Crystal, Space group, Case, experiment, Method, Remark, Result
LaMg2GaO5, P-1, -, -, r2SCAN+rVV10, -, theoretical direct band gap 3.84 eV
LiZn2InTe4, I-42m, -, -, hybrid DFT (HSE06), -, theoretical direct band gap 2.19 eV; crystallographic density D_x 5.14 g/cm3; E_compound − E_competing phases 7 meV/atom
Zn2TeSe, "R3m, rhombohedral", -, "ZnSe0.5Te0.5 (alloy, F-43m): band gap = 2.12 eV", hybrid DFT (HSE06), -, theoretical direct band gap 1.55 eV
AlZnPO, "P1, triclinic", -, -, r2SCAN+rVV10, -, theoretical direct band gap 0.10 eV
Sc3TmO6, "I212121, orthorhombic", -, -, DFT (r2SCAN), 4f levels left out, theoretical direct band gap 4.66 eV
Mg2TiO6Se, "R-3, rhombohedral", spin-restricted, -, r2SCAN+rVV10, -, theoretical direct band gap 3.79 eV
WZ aluminium arsenide, -, -, "AlAs (cubic, F-43m): smallest direct gap = 2.95 eV", r2SCAN+rVV10, -, theoretical direct band gap 2.29 eV
AlPO4 (aluminium orthophosphate), "P21, monoclinic", -, -, hybrid DFT (HSE06), -, theoretical direct band gap 5.99 eV
FeLiSe2, "I-42d, tetragonal", -, -, hybrid DFT (HSE06), -, theoretical direct band gap 2.30 eV
Li15Mn4O13P7, "P-42m, tetragonal", -, -, hybrid DFT (HSE06), -, theoretical direct band gap 2.40 eV; crystallographic density D_x 2.68 g/cm3; E_compound − E_competing phases 50 meV/atom
Zn3O2Se, "Cmc21, orthorhombic", -, -, r2SCAN+rVV10, -, theoretical direct band gap 1.57 eV
KFeO2 (potassium monoferrite), "R3, rhombohedral", -, -, hybrid DFT (HSE06), -, theoretical direct band gap 3.87 eV; crystallographic density D_x 2.85 g/cm3; E_compound − E_competing phases 72 meV/atom
SnCs4Ge8, "Pmn21, orthorhombic", -, -, hybrid DFT (HSE06), -, theoretical direct band gap 2.13 eV; theoretical band gap including spin-orbit coupling 2.12 eV
MoPO4, "Cmcm, orthorhombic", -, -, r2SCAN+U, -, theoretical direct band gap 3.81 eV
Zr2WN4, P-1, -, -, hybrid DFT (HSE06), -, theoretical direct band gap 1.07 eV; crystallographic density D_x 8.09 g/cm3
alpha-sodium tetrahydroaluminate, -, -, -, hybrid DFT (HSE06), -, theoretical direct band gap 5.96 eV
ScBe4C2N, R-3m, -, -, hybrid DFT (HSE06), -, theoretical direct band gap 2.06 eV
NiB2O4 (nickel(II) metaborate), "C2/c, monoclinic", -, -, hybrid DFT (HSE06), -, theoretical direct band gap 5.36 eV; crystallographic density D_x 4.48 g/cm3; E_compound − E_competing phases -2 meV/atom
RuBaI6, "P-1, triclinic", -, -, r2SCAN+rVV10, -, theoretical direct band gap 0.48 eV
Cu2CaO2, "I41/amd, tetragonal", -, -, r2SCANh, -, theoretical direct band gap 2.48 eV; crystallographic density D_x 5.08 g/cm3; E_compound − E_competing phases 58 meV/atom
Fe2SrO5, "C2/c, monoclinic", -, -, r2SCAN+U, -, theoretical direct band gap 0.80 eV
YBiSnO6, P21/c, -, -, r2SCAN+rVV10, -, theoretical direct band gap 0.83 eV
Al2S3 (dialuminum trisulfide), "R-3c, rhombohedral", -, "Al2S3 (α, P61): band gap = 4.1 eV (300 K)", DFT (r2SCAN), -, theoretical direct band gap 3.18 eV
Y3O3TeCl, R3m, -, -, hybrid DFT (HSE06), -, theoretical direct band gap 1.61 eV; theoretical band gap including spin-orbit coupling 1.27 eV
Ga4Mg4AgK2NOF24, "Pm, monoclinic", -, -, hybrid DFT (HSE06), -, theoretical direct band gap 2.77 eV; theoretical band gap including spin-orbit coupling 2.68 eV
Sn4SiO10, P21, -, -, r2SCAN+rVV10, -, theoretical direct band gap 1.97 eV
Sr4CuO5, Pmmn, -, -, DFT (r2SCAN), -, theoretical direct band gap 1.17 eV
KMn2AsTe, I4mm, -, -, hybrid DFT (HSE06), -, theoretical direct band gap 1.87 eV; theoretical band gap including spin-orbit coupling 1.69 eV
Ba3Ir2O9, P63/mmc, -, -, hybrid DFT (HSE06), -, theoretical direct band gap 2.17 eV
Y2SrBaS5, "Pbam, orthorhombic", -, -, DFT (r2SCAN), -, theoretical direct band gap 2.15 eV
ZrO2, I4/mmm, -, "ZrO2 (monoclinic, P21/c): smallest direct gap = 5.3 eV (electron energy loss spectroscopy); ZrO2 (phase not stated): band gap = 5.8 eV", hybrid DFT (HSE06), -, theoretical direct band gap 4.84 eV; theoretical band gap including spin-orbit coupling 4.27 eV
MoGaO3, "R-3, rhombohedral", -, -, hybrid DFT (HSE06), -, theoretical direct band gap 3.41 eV; crystallographic density D_x 6.75 g/cm3